crystal	method	calculated smallest valence-to-conduction band gap at the same k-point [eV]	lab value
B1 yttrium nitride	r²SCAN	0.983	smallest direct gap = 1.45 eV (powder, optical absorption edge)